Simulation summary

Formula  Space group  Case  lab value  Functional  Remark  Result
Al<sub>5</sub>Ga<sub>3</sub>Te<sub>4</sub>Se<sub>4</sub>  -  2D form  -  DFT-PBEsol  doubtful  E<sub>vac</sub> − E<sub>CBM</sub> 3.9 eV
Si2N2O  Cmc21  -  a = 8.891, b = 5.478, c = 4.83 Å (diffraction, on the paper's own axes)  DFT-PBE  -  lattice parameter a 8.998 angstrom; cell parameter along the b axis 5.560 angstrom; lattice constant c 4.909 angstrom
TiTaRe<sub>2</sub> (110) surface  No. 225  slab thickness = 6.7 Å  -  DFT (r2SCAN)  -  electronic density of states near the Fermi level (within about 0.2 eV) 1.048 states/eV per atom
PdAu<sub>3</sub> (100) surface  No. 12  slab thickness = 14.1 Å  -  DFT-PBE  -  vacuum work function 5.2 eV